LaTeCl (space group No. 59) by r²SCAN+rVV10 => formation energy -2.19 eV atom⁻¹
VCu2Ga5 (space group No. 139) by r²SCAN => formation energy -0.06 eV atom⁻¹
Sr2N (space group R-3m), no spin by r²SCAN => formation energy -0.69 eV atom⁻¹
LuCu2ScO4 (space group No. 164) by r²SCAN => formation energy -2.56 eV atom⁻¹
La2Ti2O7 (space group Cmc21) by r²SCAN => formation energy -3.63 eV atom⁻¹
Zr5Au2O (space group No. 139) by r²SCAN => formation energy -1.05 eV atom⁻¹
B2 ScPt by r²SCAN => formation energy -1.30 eV atom⁻¹; vs observed: formation enthalpy = -209.6 kJ/mol, or -1.086 eV/atom
ordered NbSe0.5S1.5 (space group No. 6) by optB86b-vdW => formation energy -1.07 eV atom⁻¹
Mg2Au3PaO6 (space group No. 193) by r²SCAN => formation energy -2.12 eV atom⁻¹
CsTh4As5 (space group R-3m) by GGA-PBE => formation energy -1.20 eV atom⁻¹
Na6CdS4 (space group No. 186) by GGA-PBEsol => formation energy -1.01 eV atom⁻¹
ordered Na0.25Li0.75I (space group No. 221) by HSE06 => formation energy -1.33 eV atom⁻¹